Simulation summary

- Al2AsSb (space group R3m, no. 160), +2.4% biaxial strain in the (10-10) plane: SevenNet-0 (machine-learned potential) cell volume per atom 27.3 A^3/atom
- ZrSeN2S (space group I-4m2, no. 119): PET-MAD-S 1.6 (machine-learned potential) cell volume per atom 15.9 A^3/atom
- ZrGeSi2O8 (space group C2/m, no. 12), +2.4% biaxial strain in the (001) plane: rigid-ion Morse (force field) cell volume per atom 9.9 A^3/atom
- trigonal Mg3As2: PW91 cell volume per atom 22.0 A^3/atom; vs experiment: Mg3As2 (Pn-3m): volume 22.70 Å³/atom (diffraction)
- MnFeAs (space group P4/nmm, no. 129): DFT (PBE) cell volume per atom 13.6 A^3/atom; vs experiment: volume 14.00 Å³/atom (diffraction)
- PdAl2 (space group Fm-3m, no. 225): DFT (PBE) cell volume per atom 17.5 A^3/atom
- Ba2ZrTiO6 (space group P4/mmm, no. 123), at 6 GPa: rigid-ion Morse (force field) cell volume per atom 13.4 A^3/atom
- TiHf3C3N (space group R3m, no. 160), -0.5% biaxial strain in the (0001) plane: DFT (PBEsol) cell volume per atom 11.4 A^3/atom
- MgCd3Te4 (space group P3m1), +1% uniaxial strain along [11-20]: PBE+D3 cell volume per atom 34.2 A^3/atom
- MgCu6Zn (space group P4/mmm, no. 123): DFT (PBEsol) cell volume per atom 12.3 A^3/atom
- Cu2Ag5In3 (space group Pm): PET-MAD-S 1.6 (machine-learned potential) cell volume per atom 18.4 A^3/atom
- W3N8 (space group Cmmm), -0.5% biaxial strain in the (100) plane: SevenNet-0 (machine-learned potential) (remark: doubtful: it relaxed to a cell whose proportions differ from the given one's by over 8%) cell volume per atom 12.9 A^3/atom